Computed values

crystal  space group  case  theory  remark  result  experiment
MnAu  R-3m  -  PBEsol  not the ground state  density 13.01 g/cm³; mean distance to the nearest neighbour 2.735 Å; lattice constant a 2.943 Å; lattice constant c 12.86 Å; mean distance from the Au site to its 12 nearest neighbours 2.839 Å  -
ordered ZrS1.5Se0.5  P3m1  -  PBE+D3(BJ)  -  density 4.476 g/cm³; mean distance to the nearest neighbour 2.591 Å; lattice constant a 3.567 Å; mean distance from the Zr site to its 6 nearest neighbours 2.604 Å  -
YScAl2As4  R-3m  -  PBEsol  -  density 5.071 g/cm³; mean distance to the nearest neighbour 2.670 Å; lattice constant a 3.823 Å; lattice constant c 75.69 Å; mean distance from the As site to its 6 nearest neighbours 2.715 Å  -
Li3SbTe4  Amm2  -  PBE  -  density 5.235 g/cm³; mean distance to the nearest neighbour 3.041 Å  -
cubic In2Ge2O7  -  biaxially strained by -2% in the (001) plane  r2SCAN  -  density 7.159 g/cm³; mean distance to the nearest neighbour 1.929 Å; shortest distance from In to its first shell of neighbours 2.094 Å; longest distance from In to its first shell of neighbours 2.094 Å; strain normal to the (001) plane 1.349 %  -
Sr2NCl  R-3m  -  PBE  -  density 3.954 g/cm³; mean distance to the nearest neighbour 2.764 Å; lattice constant a 3.915 Å; lattice constant c 21.33 Å; mean distance from the Sr site to its 3 nearest neighbours 2.633 Å  a = 3.889, c = 20.898 Å (diffraction)
Ag2Sb  R-3m  -  PBEsol  -  density 9.375 g/cm³; mean distance to the nearest neighbour 2.863 Å; lattice constant a 3.181 Å; lattice constant c 20.46 Å; mean distance from the Sb site to its 12 nearest neighbours 3.082 Å  -
hexagonal ZrP  P63/mmc  -  PBEsol  -  density 5.597 g/cm³; mean distance to the nearest neighbour 2.595 Å; lattice constant a 3.663 Å; lattice constant c 12.48 Å; mean distance from the Zr site to its 6 nearest neighbours 2.630 Å  density 5.57 g/cm³ (β, X-ray), a = 3.677, c = 12.52 Å (β, hexagonal TiP type, X-ray powder diffraction)
Cu2O  Pn-3m  biaxially strained by +1.6% in the (001) plane  PBEsol  -  density 6.180 g/cm³; mean distance to the nearest neighbour 1.842 Å; shortest distance from Cu to its first shell of neighbours 1.842 Å; longest distance from Cu to its first shell of neighbours 1.842 Å; strain normal to the (001) plane -2.872 %  unstrained Cu2O (Pn-3m): density 6 g/cm³ (293 to 298 K)
Cr2CoTl  Fm-3m  -  PBE  -  density 9.574 g/cm³; mean distance to the nearest neighbour 2.745 Å; lattice constant a 6.340 Å; mean distance from the Tl site to its 8 nearest neighbours 2.745 Å  -
TaMo  R-3m  -  PBE  -  density 13.19 g/cm³; mean distance to the nearest neighbour 2.761 Å; lattice constant a 3.092 Å; lattice constant c 12.64 Å; mean distance from the Ta site to its 12 nearest neighbours 2.926 Å  -
MgSiO3  Cm  -  r2SCAN  -  density 3.288 g/cm³; mean distance to the nearest neighbour 1.734 Å; lattice constant a 12.78 Å; lattice constant b 2.789 Å; lattice constant c 5.834 Å; β of the conventional cell 102.7 °  MgSiO3 (enstatite, Pbca): density 3.2 g/cm³ (approximate value)
BaCa2Bi2  Cmc21  -  PBEsol  -  density 5.816 g/cm³; mean distance to the nearest neighbour 3.235 Å; lattice constant a 5.221 Å; lattice constant b 19.39 Å; lattice constant c 7.170 Å; mean distance from the Bi site to its first shell of neighbours 3.349 Å  -
PbTaNb2O6  Amm2  -  LDA  -  density 8.983 g/cm³; mean distance to the nearest neighbour 2.048 Å; lattice constant a 2.842 Å; lattice constant b 11.91 Å; lattice constant c 7.316 Å  -
NiCu3  C2/m  -  PBEsol  -  density 9.369 g/cm³; mean distance to the nearest neighbour 2.487 Å; lattice constant a 8.287 Å; lattice constant b 2.506 Å; lattice constant c 4.324 Å; β of the conventional cell 100.2 °  -
BaCd2Sb2  P-3m1  -  r2SCAN  -  density 6.136 g/cm³; mean distance to the nearest neighbour 3.031 Å; lattice constant a 4.819 Å; lattice constant c 8.150 Å; mean distance from the Sb site to its 4 nearest neighbours 2.929 Å  a = 4.77, c = 8.08 Å (single crystal, single-crystal X-ray diffraction)
ZnInPS  R3m  -  PBEsol  -  density 4.477 g/cm³; mean distance to the nearest neighbour 2.390 Å; lattice constant a 4.010 Å; lattice constant c 19.44 Å; mean distance from the In site to its 4 nearest neighbours 2.491 Å  -
MoSnS4  P-6m2  -  PBE+D3(BJ)  -  density 4.883 g/cm³; mean distance to the nearest neighbour 2.500 Å; lattice constant a 3.367 Å; lattice constant c 11.88 Å; mean distance from the Mo site to its 6 nearest neighbours 2.455 Å  -
ordered LiCuP0.25As0.75  Amm2  -  PBEsol  -  density 5.112 g/cm³; mean distance to the nearest neighbour 2.462 Å; lattice constant a 3.738 Å; lattice constant b 7.512 Å; lattice constant c 12.44 Å; mean distance from the Cu site to its 4 nearest neighbours 2.423 Å  -
AlInCu2  P2/m  -  PBE  -  density 6.862 g/cm³; mean distance to the nearest neighbour 2.645 Å; lattice constant a 4.508 Å; lattice constant b 3.183 Å; lattice constant c 4.873 Å; β of the conventional cell 111.5 °  -
GeNbO3  Amm2  -  PBE  -  density 5.235 g/cm³; mean distance to the nearest neighbour 1.969 Å; lattice constant a 4.131 Å; lattice constant b 5.661 Å; lattice constant c 5.792 Å; mean distance from the Nb site to its 6 nearest neighbours 2.043 Å  -
Ge2BiSbS5  R3m  -  r²SCAN+rVV10  -  density 5.018 g/cm³; mean distance to the nearest neighbour 2.622 Å; lattice constant a 3.842 Å; lattice constant c 49.42 Å  -
Ta  Im-3m  -  PBEsol  -  density 17.01 g/cm³; mean distance to the nearest neighbour 2.842 Å; lattice constant a 3.281 Å; mean distance from the Ta site to its 8 nearest neighbours 2.842 Å  density 16.6 g/cm³ (bulk), a = 3.306 Å (bcc, 293 K)
Y2Al3N5  R-3m  -  PBEsol  -  density 5.112 g/cm³; mean distance to the nearest neighbour 2.163 Å; lattice constant a 3.127 Å; lattice constant c 37.83 Å; mean distance from the Al site to its 6 nearest neighbours 2.128 Å  -